K2IrBr6 [C2/m] | GGA-PBEsol (remark: without LO-TO splitting) | highest zone-center phonon frequency: 231 cm-1; vs lab value: K2IrBr6 (Fm-3m): highest zone-centre phonon = 233 cm⁻¹ (295 K, infrared spectroscopy)
perovskite CrCaO<sub>3</sub> | vdW-DF-C09 (remark: not the ground state) | net magnetic moment: 0.40 μB/atom
monoclinic Sn<sub>2</sub>Au<sub>4</sub>Sb [No. 11], Ag atom occupying an Au lattice site (AgAu) (7-fold site), 1 out of 16 | r²SCAN | lattice constant a: 6.476 Å | lattice constant b: 5.660 Å | lattice constant c: 8.727 Å | mean distance from the doped site to its 7 nearest neighbours: 2.897 Å | change in volume per atom: 0.223 %
InAl2GaAs2Sb2 [Cm] | PET-OMat-S (machine-learned potential) | volume: 28.2 Å³/atom
HgZn2S3 [P21] | GGA-PBEsol (remark: doubtful: it relaxed to a cell whose proportions differ from the given one's by over 8%) | volume: 21.1 Å³/atom
Ti2WMoC3 [P1], Ta_{Mo}, 1-in-4 replacement | rev-vdW-DF2 (remark: doubtful: it includes the strain energy of another functional's geometry) | substitution energy: -0.62 eV
ZrTi2Ru3 [P4/mmm] | PET-MAD-S 1.6 (machine-learned potential) | volume: 15.6 Å³/atom
C15 Cr<sub>2</sub>Zr, Mo atom occupying a Zr lattice site (MoZr), 1 out of 8 | r2SCAN+rVV10 (remark: doubtful: it includes the strain energy of another functional's geometry) | substitution energy: 0.28 eV
tetragonal Zr<sub>4</sub>CN<sub>3</sub>(110) surface [No. 123], slab thickness = 4.6 Å | rVV10 | work function: 3.21 eV
SnZrMg, slab cut parallel to the (001) plane, ~8 Å thick, indexed on the ordered crystal's axes | TM | density of states within about 0.2 eV of the Fermi level: 0.782 states/eV per atom
trigonal Ir<sub>3</sub>Mg<sub>2</sub>Sb(10-10) surface [No. 164], slab thickness = 15.3 Å | MS0 | work function: 4.20 eV
trigonal Al<sub>3</sub>RhIr<sub>2</sub>Zr<sub>3</sub> [No. 157], neutral Al-on-Ir antisite defect (AlIr), 27-atom simulation cell, with respect to the elemental phases | PET-OMAD-S (machine-learned potential) | formation energy: 1.28 eV
rhombohedral HfY<sub>2</sub>MgO<sub>6</sub> [No. 146] | WC | calculated widest gap near the Fermi level: 4.740 eV | calculated gap between filled and empty levels: 4.740 eV
Mg2Zr2Ti [I4/mmm], (110) surface, 4.3 Å film | r²SCAN | density of states within about 0.2 eV of the Fermi level: 1.169 states/eV per atom
orthorhombic MnK<sub>2</sub>Se<sub>2</sub> [No. 72], neutral interstitial H (H<sub>i</sub>), 30-site supercell | LDA (remark: not the ground state) | net spin moment of the cell: 29 μB | largest spin moment on one atom: 4.413 μB
AlTa<sub>4</sub>C<sub>3</sub> MAX phase | r2SCAN+D3(BJ) | density of states within about 0.4 eV of the Fermi level: 0.298 states/eV per atom
tetragonal CuNi<sub>6</sub>Co [No. 123], Zn atom occupying a Ni lattice site (ZnNi) (next to 4 Co and 8 Ni), 1 out of 24 | GGA-PBEsol | density of states within about 0.4 eV of the Fermi level: 1.243 states/eV per atom | spin polarisation near the Fermi level: -59.12 % | net spin moment of the cell: 19.27 μB | largest spin moment on one atom: 1.716 μB
monoclinic CoC<sub>6</sub>N<sub>6</sub>H<sub>8</sub>O<sub>2</sub> [No. 12], neutral missing N atom (VN) (next to 1 C), 46-site supercell | GGA-PBEsol (remark: doubtful) | calculated widest gap near the Fermi level: 0.740 eV
chalcopyrite AgGaS2 [I-42d], Fe substituting for Ga, 1 in 8 | r²SCAN | lattice constant a: 5.738 Å | lattice constant c: 10.42 Å | mean distance from the doped site to its 4 nearest neighbours: 2.274 Å | change in volume per atom: -0.256 %
tetragonal InLa<sub>2</sub>Ge<sub>2</sub> [No. 127] | r²SCAN | lattice constant a: 7.710 Å | lattice constant c: 4.455 Å
tetragonal SnMnAg<sub>2</sub>S<sub>4</sub> [No. 82], Ge atom occupying a Sn lattice site (GeSn), 1 out of 4 | r2SCAN+rVV10 | net spin moment of the cell: 0.000 μB | largest spin moment on one atom: 4.282 μB
monoclinic Y<sub>4</sub>Ge<sub>7</sub> [No. 4], neutral missing Ge atom (VGe) (site 1 of 4), 44-atom supercell, Y-rich conditions | SOGGA (remark: doubtful: it includes the strain energy of another functional's geometry) | formation energy: -0.56 eV
tetragonal AuIr<sub>2</sub>Si<sub>2</sub>(101) surface [No. 139], slab thickness = 10.4 Å | r²SCAN | density of states within about 0.2 eV of the Fermi level: 0.260 states/eV per atom
orthorhombic silver antimony sulfide(100) surface [No. 62], slab thickness = 9.3 Å | optPBE-vdW (remark: doubtful: it includes the strain energy of another functional's geometry) | surface energy: 0.42 J/m2